Computed values

Task: estimate the PET-OMAD-S (machine-learned potential) result for KMgRhCl₆ in P312.
Answer: formation enthalpy -1.4 eV per atom

Q: What does PBEsol give for B₄AsP₃ in Cm?
A: The hole effective mass (harmonic mean over directions) is 0.348 mₑ, the Voigt–Reuss–Hill shear modulus is 153.8 GPa, the Young's modulus (Voigt–Reuss–Hill average) is 350.7 GPa, the ω_max(Γ) of the simulation cell is 784.4 1/cm, the ΔE_mix vs. P63mc BP and P63mc BAs is 13.19 meV atom⁻¹ and the Poisson's ratio (Voigt–Reuss–Hill average) is 0.140.

Q: What does PBEsol give for CuAl5 in I4/mcm?
A: The incompressibility is 88 GPa.

Task: estimate the r2SCAN result for hafnium(IV) sulfide (HfS₂) in P2₁/c.
Answer: mean atomic volume 20 A^3/atom

Q: What does SCAN give for MgPdCuGe in F-43m?
A: The N(E) within ~0.2 eV of E_F is 0.268 states/eV per atom and the mean Fermi speed is 9.611 10⁵ m/s.

Q: What does PBEsol give for Mg₃CdTe₄ in P4̄3m?
A: The mean atomic volume is 34 A^3/atom.

Task: estimate the HSE06 result for cadmium gallium sulfide (CdGa₂S₄) in P4̄2m (remark: without LO-TO splitting).
Answer: highest Γ-point phonon frequency 353 1/cm
In experiments on CdGa2S4 (I-4), the highest zone-centre phonon is 363 cm⁻¹ (single crystal, room-temperature Raman).

Q: What does HSE06 give for rhombohedral nickel(III) fluoride in R3̄c?
A: The mean atomic volume is 11 A^3/atom.